* In<sub>2</sub>AlN<sub>2</sub>Sb (#164): PET-OMat-S (machine-learned potential) (remark: without LO-TO splitting) top zone-centre optical mode 533 cm-1
* MoSn3S6Se2 (Pm): r2SCAN+rVV10 (remark: doubtful: it includes the strain energy of another functional's geometry) heat of formation -0.52 eV atom⁻¹
* CH<sub>4</sub>N<sub>2</sub>Se (#62): HSE06+D3 electron effective mass m* 1.37 m_e
* Cu<sub>2</sub>GeTe<sub>3</sub> (#44): HSE06 hybrid DFT (remark: doubtful: it includes the strain energy of another functional's geometry) heat of formation -0.19 eV atom⁻¹; vs experimental value: Cu2GeTe3 (phase not stated): formation enthalpy = -92 kJ/mol (298 K, EMF)
* gallium telluride (Ga<sub>3</sub>Te<sub>4</sub>) (#12): DFT-LDA average DOS within approximately ±0.2 eV of the Fermi level 0.250 states/eV per atom
* HoNiBi intermetallic (#216): HISS average DOS within approximately ±0.2 eV of the Fermi level 1.407 states/eV per atom, spin polarization around the Fermi energy -75.82 %, largest atomic spin magnetic moment 3.369 Bohr magnetons
* calcium zirconium nitride (CaZrN<sub>2</sub>) (#122): HSE06 hybrid DFT computed smallest direct gap 3.754 eV
* uranium iridium silicide (UIr<sub>2</sub>Si<sub>2</sub>) (#129): r2SCAN meta-GGA (remark: not the ground state; doubtful: the cell isn't fully relaxed) reflectance R at λ = 589 nm 47.27 %, n(589 nm) 3.159, 589 nm extinction coefficient 2.582, n(193 nm) 2.148, 193 nm extinction coefficient 2.013
* Ga<sub>4</sub>PAs<sub>3</sub> (#38): rSCAN cell volume per atom 22.3 Å^3/atom
* bismuth selenide (Bi<sub>2</sub>Se<sub>3</sub>) (#159): r2SCAN+rVV10 (remark: doubtful) reciprocal of the direction-averaged inverse hole effective mass 0.539 m_e; vs experimental value: Bi2Se3 (R-3m): hole mass = 0.12 m_e
* Mg2Ni2Al (Immm): MACE-MPA-0 (machine-learned potential) incompressibility 81 GPa
* FeCo<sub>2</sub>Pt intermetallic (#123): r2SCAN-L (remark: doubtful: it includes the strain energy of another functional's geometry) heat of formation -0.08 eV atom⁻¹
* Sn4SSe2Te (P4/mmm), on the lattice of Pb4SSe2Te: SG4 stiffness matrix element C44 1.45 GPa, Poisson's ratio from the Hill-averaged bulk and shear moduli 0.344
* Mg4Pd3Cd (R-3m): PBEsol+SOC average DOS within approximately ±0.2 eV of the Fermi level 0.360 states/eV per atom
* Cr<sub>2</sub>Mn intermetallic (#12), (010) in-plane biaxial strain of -1.5%: MEAM (force field) cell volume per atom 12.0 Å^3/atom
* Ga3AlNAs3 (R3m): r2SCAN meta-GGA heat of formation -0.29 eV atom⁻¹
* CSe<sub>2</sub> (#136): HSE06+D3 a-axis length 5.724 Å, unit cell dimension c 6.476 Å, density ρ 2.660 g/cc, average nearest-neighbor distance ⟨d<sub>NN</sub>⟩ 1.686 Å, shortest C nearest-neighbour distance 1.686 Å, longest C bond length in the first coordination shell 1.686 Å
* Ta2Sn3S10 (P-3m1), on the lattice of Ta2Sn3Se10: r2SCAN+D3(BJ) average DOS within approximately ±0.4 eV of the Fermi level 0.319 states/eV per atom
* TiZr<sub>3</sub>S<sub>4</sub>Se<sub>4</sub> (#156), ε_[1-100] = +0.5%, uniaxial: HSE06+D3 cell volume per atom 23.7 Å^3/atom
* Ta3V3In2 (I4mm): SOGGA heat of formation 0.02 eV atom⁻¹
* TiSi2-type RuAl<sub>2</sub>: HSE06 hybrid DFT a-axis length 4.692 Å, b-axis length 7.966 Å, unit cell dimension c 8.749 Å, density ρ 6.298 g/cc, average nearest-neighbor distance ⟨d<sub>NN</sub>⟩ 2.560 Å, shortest Ru nearest-neighbour distance 2.560 Å; vs experimental value: a = 4.715 Å (on the paper's own axes), density = 6.206 g/cm³ (X-ray)
* uranium silicide (USi<sub>3</sub>) (#221): r2SCAN meta-GGA a-axis length 4.007 Å, density ρ 8.318 g/cc, average nearest-neighbor distance ⟨d<sub>NN</sub>⟩ 2.833 Å, shortest U nearest-neighbour distance 2.833 Å, longest U bond length in the first coordination shell 2.833 Å; vs experimental value: a = 4.04 Å (AuCu3 type, given as U-U distance), density = 8.15 g/cm³ (cubic, theoretical density)
* CoNiAu<sub>2</sub>Sn<sub>8</sub> intermetallic (#69): MACE-MPA-0 (machine-learned potential) cell volume per atom 23.4 Å^3/atom
* Ru7Rh2Ni (P3m1): HSE06 hybrid DFT cell volume per atom 13.0 Å^3/atom